## Pt2Al3 (P-3m1, No. 164)
AM05 results
energy of formation: -1.0 eV per atom
experimental value: formation enthalpy -475 kJ/mol (quoted from the de Boer and Pretorius compilations)